orthorhombic LaTaO4 by PBEsol -> static dielectric constant 45.8; vs experiment: LaTaO4 (monoclinic P21/c): static permittivity = 21.2 (ceramic, 300 K, infrared reflectivity fit)